How well do first-principles methods describe C5H13NO7 (P21)?

Volume. Calculations give 8 Å³/atom with r²SCAN+rVV10. Measurements give 8.33 Å³/atom (120 K, diffraction).